{"compound": "trigonal TiWSeTe3", "space_group": "P3m1, trigonal", "system": "at p = 3 GPa", "method": "HSE06", "remark": "doubtful: the gap is so narrow that the bands may be crossed or inverted", "theoretical band gap [eV]": 0.1}
{"compound": "cubic Ti4NiMgO8", "space_group": "F-43m, cubic", "method": "PBEsol", "ΔEf [eV per atom]": -2.7}
{"compound": "orthorhombic Ag2CrO4 (silver chromate)", "space_group": "Cmcm, orthorhombic", "system": "in the unit cell of Na2CrO4", "method": "LDA", "remark": "doubtful", "CBM effective mass [mₑ]": 1.40}
{"compound": "trigonal TiSiC2", "space_group": "P3m1, trigonal", "method": "PBE", "atomic volume [Å³ per atom]": 12}
{"compound": "Sr2N", "space_group": "R-3m", "system": "+2.4% uniaxial strain along [0001]", "experimental value": "unstrained Sr2N (R-3m): a = 3.85 Å, density 3.547 g/cm³ (X-ray)", "method": "PBEsol", "lattice constant a [angstrom]": 3.787, "lattice parameter c [angstrom]": 21.17, "D_calc [g/cm³]": 3.585, "mean nearest-neighbour distance [angstrom]": 2.579, "distance from strontium to the closest atom in its first coordination shell [angstrom]": 2.579, "distance from Sr to its farthest first-shell neighbor [angstrom]": 2.579}
{"compound": "tetragonal Pd2CaAs2", "space_group": "I4/mmm, tetragonal", "system": "under biaxial strain of -3% in the (001) plane", "method": "r2SCAN", "near-Fermi-level density of states (DOS, window half-width ≈ 0.2 eV) [states/eV per atom]": 0.407, "⟨σ∥⟩ (tension positive) [GPa]": -3.782}
{"compound": "trigonal In3TlAs4", "space_group": "P3m1, trigonal", "method": "SevenNet-0 (machine-learned potential)", "bulk modulus B0 [GPa]": 42}
{"compound": "WSiAs", "space_group": "P4/nmm", "system": "on the lattice of TaSiAs", "method": "PBE", "near-Fermi-level density of states (DOS, window half-width ≈ 0.2 eV) [states/eV per atom]": 0.524}
{"compound": "orthorhombic TiZr2TaSi8", "space_group": "Amm2, orthorhombic", "method": "WC", "near-Fermi-level density of states (DOS, window half-width ≈ 0.4 eV) [states/eV per atom]": 0.386}
{"compound": "CsCl-type sodium bromide", "space_group": "Pm-3m, cubic", "experimental value": "NaBr (Fm-3m): density 3.2 g/cm³ (single crystal, 293 K)", "method": "PBEsol", "D_calc [g/cm³]": 3.498, "mean nearest-neighbour distance [angstrom]": 3.166, "lattice constant a [angstrom]": 3.655, "min. NN distance for Na [angstrom]": 3.166}
{"compound": "triclinic HFeSe2", "space_group": "P-1, triclinic", "method": "PBEsol", "atomic volume [Å³ per atom]": 16}
{"compound": "monoclinic Pb3GeS4", "space_group": "Cm, monoclinic", "system": "at p = 3 GPa", "method": "rev-vdW-DF2", "atomic volume [Å³ per atom]": 24}
{"compound": "CaZn2Sb2", "space_group": "P-3m1", "method": "LDA", "near-Fermi-level density of states (DOS, window half-width ≈ 0.2 eV) [states/eV per atom]": 0.046}
{"compound": "orthorhombic VAlLiO4", "space_group": "Imma, orthorhombic", "method": "r2SCAN", "largest atomic spin magnetic moment [μ_B]": 0.940}
{"compound": "cubic BaSrTi2O6 (BST50)", "space_group": "Fm-3m, cubic", "method": "rigid-ion Morse (force field)", "polycrystalline shear modulus in the Voigt-Reuss-Hill approximation [GPa]": 91.66, "Hill Young's modulus EH [GPa]": 232.1, "C11 [GPa]": 239.3, "C12 [GPa]": 128.3, "C44 [GPa]": 128.3, "Poisson's ratio (Voigt–Reuss–Hill average)": 0.266}
{"compound": "cubic CuGa2O4 (copper(II) gallate)", "space_group": "Fd-3m, cubic", "system": "in the unit cell of CuRh2O4", "method": "PBEsol", "near-Fermi-level density of states (DOS, window half-width ≈ 0.4 eV) [states/eV per atom]": 0.466, "degree of spin polarisation around EF [%]": -77.08, "largest atomic spin magnetic moment [μ_B]": 0.608}
{"compound": "cubic zirconia", "space_group": "Fm-3m, cubic", "system": "at p = 2.5 GPa", "experimental value": "ZrO2 (monoclinic, P21/c) at ambient pressure: smallest direct gap 5.3 eV (electron energy loss spectroscopy)", "method": "PBEsol", "theoretical minimum direct band gap [eV]": 3.801}
{"compound": "rhombohedral PdCo", "space_group": "R-3m, rhombohedral", "method": "PBE", "atomic volume [Å³ per atom]": 13}
{"compound": "monoclinic ordered Sc0.25Al0.75N", "space_group": "Pm, monoclinic", "method": "HSE06", "theoretical band gap [eV]": 4.9}
{"compound": "β-silicon nitride", "system": "+3% uniaxial strain parallel to [0001]", "method": "GFN1-xTB (tight binding)", "E(ε) − E(0) [meV/atom]": 9.781, "uniaxial tensile stress (negative in compression) [GPa]": 9.164}
{"compound": "monoclinic PdPtGeSi", "space_group": "P21, monoclinic", "method": "r2SCAN", "near-Fermi-level density of states (DOS, window half-width ≈ 0.2 eV) [states/eV per atom]": 0.249}
{"compound": "monoclinic Nb4TaHfN6", "space_group": "Pm, monoclinic", "system": "-2.4% uniaxial strain parallel to [010]", "method": "PBEsol", "remark": "doubtful: it relaxed to a cell whose proportions differ from the given one's by over 8%", "near-Fermi-level density of states (DOS, window half-width ≈ 0.4 eV) [states/eV per atom]": 0.278, "E(ε) − E(0) [meV/atom]": 10.76, "uniaxial tensile stress (negative in compression) [GPa]": -13.63}
{"compound": "rhombohedral GaIn6Te6Se", "space_group": "R3m, rhombohedral", "system": "under biaxial strain of -1% in the (0001) plane", "method": "PBE", "near-Fermi-level density of states (DOS, window half-width ≈ 0.4 eV) [states/eV per atom]": 0.393}
{"compound": "GeHf5N8", "space_group": "I-4", "method": "PBE", "D_calc [g/cm³]": 8.673, "mean nearest-neighbour distance [angstrom]": 1.988, "lattice constant a [angstrom]": 7.553, "lattice parameter c [angstrom]": 7.231, "average Hf-site bond length (4 nearest neighbors) [angstrom]": 2.059}